formula, space group, case, method, remark, result, lab value
baddeleyite-type HfO2, -, at 6 GPa, DFT (PBEsol), without LO-TO splitting, ω_max(Γ) 779 cm^-1, HfO2 (P21/c) at ambient pressure: highest zone-centre phonon 773 cm⁻¹ (Raman scattering)
rhombohedral HfTi3CP3, R3m, "-4.5% uniaxial strain along [0001], other dimensions held", DFT (PBE), -, average distance from each atom to its closest neighbor 2.374 Å; shortest P–X distance (X in the first shell) 2.414 Å; distance from P to its farthest first-shell neighbor 2.539 Å, -
tetragonal CrN, I4/mmm, +1.2% biaxial strain in the (001) plane, DFT-LDA, -, volume 8 Å³/atom, unstrained CrN (Fm-3m): volume 8.92 Å³/atom (diffraction)
GaAl2InSe6, -, "nanosheet, +3.6% biaxial strain in its plane", DFT (PBE), -, harmonic mean of the directional hole effective masses 0.618 m₀; total energy per atom referenced to zero strain 19.57 meV per atom; mean in-plane 2D stress (positive = tensile) 2.948 N/m, -
trigonal Zn2Cd3MgS6, P3m1, +0.75% uniaxial strain along [1-100], DFT (PBE), -, mean strain normal to the load axis -0.250 %, -
trigonal Sc2GaInN4, P3m1, on the lattice of InGaAl2N4, HSE06 hybrid DFT, -, computed lowest direct band-gap energy E_dir 2.905 eV, -
Janus SnSSe, P3m1, P3m1 order with 50% unlike pairs, PET-OMat-S+D3(BJ) (machine-learned potential), -, volume 24 Å³/atom, -
perovskite NiKF3, Pm-3m, +1.6% biaxial strain in the (001) plane, DFT (PBE), doubtful; without LO-TO splitting, ω_max(Γ) 442 cm^-1, unstrained NiKF3 (Pm-3m): highest zone-centre phonon 447.5 cm⁻¹ (infrared reflectivity fit)
CdZnTiSe4, I-4, +3% biaxial strain in the (001) plane, PET-OMAD-S (machine-learned potential), -, total energy per atom referenced to zero strain 6.930 meV per atom; average in-plane stress (tensile positive) 1.396 GPa, -
trigonal PbSiC2, P3m1, -, r2SCAN meta-GGA, -, volume 14 Å³/atom, -
cubic NbHfCaLiO6, F-43m, -, HSE06 hybrid DFT, -, computed lowest direct band-gap energy E_dir 3.960 eV, -
Pb3SnO, Pm-3m, -, SevenNet-l3i5 (machine-learned potential), -, lowest optical phonon frequency at Γ (imaginary shown as negative) -140.1 cm^-1, -
tetragonal AgCd2Sr, P4/mmm, -, PBE+D4, doubtful, N(E) within ~0.2 eV of EF 0.477 states/eV per atom, -
B2 TlMg, Pm-3m, "+1.5% biaxial strain in the (001) plane, other dimensions held", PET-MAD-S 1.6 (machine-learned potential), -, total energy per atom referenced to zero strain 2.534 meV per atom; average in-plane stress (tensile positive) 1.084 GPa, -
Hf4N3, I4/mmm, +1% biaxial strain in the (001) plane, rev-vdW-DF2, -, N(E) within ~0.2 eV of EF 0.464 states/eV per atom, -
tetragonal Al4Ba, I4/mmm, "+1.5% uniaxial strain along [001], other dimensions held", revPBE+SOC, -, N(E) within ~0.2 eV of EF 0.275 states/eV per atom, -
rhombohedral SnC, R3m, -0.75% biaxial strain in the (0001) plane, DFT (PBE), -, volume 16 Å³/atom, -
NaTl-type CdLi, Fd-3m, -, DFT (PBE), -, density 5.230 g/cc; average distance from each atom to its closest neighbor 2.909 Å; cell parameter a 6.718 Å; mean Cd-site bond distance (CN = 8) 2.909 Å, a = 6.701 Å (NaTl type (B32))
rhombohedral Mn3CaLi2O8, R-3m, -, r2SCAN meta-GGA, -, volume 11 Å³/atom, -
monoclinic Zn2Cd3MgO6, Cm, +1.6% biaxial strain in the (001) plane, PBE+D3(BJ), -, computed energy gap 0.4 eV, -
monoclinic MoHfS4, C2/m, -, optB88-vdW, -, N(E) within ~0.2 eV of EF 0.604 states/eV per atom, -
TiNbN2, P4/mmm, +1% uniaxial strain along [100], rVV10, -, "N(E) within ~0.2 eV of EF 0.500 states/eV per atom; ⟨vF⟩ 7.344 10⁵ m/s; uniaxial stress (+ tensile, − compressive) 2.664 GPa", -
orthorhombic NiGe2, Cmce, -, DFT-LDA, -, N(E) within ~0.4 eV of EF 0.372 states/eV per atom, -
Hg2SeTe, R3m, -, CHGNet 0.3.0 (machine-learned potential), -, volume 34 Å³/atom, -
orthorhombic TaLu3O7, C2221, -, DFT (PBEsol), -, electron effective mass 1.28 m₀, -
monoclinic IrTi3Si4, Pm, -, MACE-MPA-0 (machine-learned potential), without LO-TO splitting, ω_max(Γ) 372 cm^-1, -
rhombohedral ordered Hf0.6Zr0.4N, R-3m, +1% biaxial strain in the (0001) plane, PET-MAD-S 1.6 (machine-learned potential), -, volume 12 Å³/atom, -
tetragonal LiCs2AsI6, P4/mmm, +2% biaxial strain in the (001) plane, DFT (PBEsol), -, cell parameter a 5.818 Å; cell length c 11.78 Å; density 4.620 g/cc; average distance from each atom to its closest neighbor 3.073 Å; shortest Li–X distance (X in the first shell) 2.909 Å; distance from Li to its farthest first-shell neighbor 3.090 Å, -
rhombohedral ordered Ge2.5Si1.5C, R3m, +1.5% biaxial strain in the (0001) plane, DFT (PBEsol), -, volume 18 Å³/atom, -
orthorhombic Co5Fe3, Amm2, -1.2% biaxial strain in the (001) plane, SevenNet-l3i5 (machine-learned potential), -, total energy per atom referenced to zero strain 3.022 meV per atom; average in-plane stress (tensile positive) -3.693 GPa, -
TiSi3O8, P2/m, -, DFT (PBE), -, volume 9 Å³/atom, -
orthorhombic Co2BaCN, Fmmm, "+3% biaxial strain in the (001) plane, other dimensions held", MACE-MPA-0 (machine-learned potential), -, total energy per atom referenced to zero strain 30.16 meV per atom; average in-plane stress (tensile positive) 8.852 GPa, -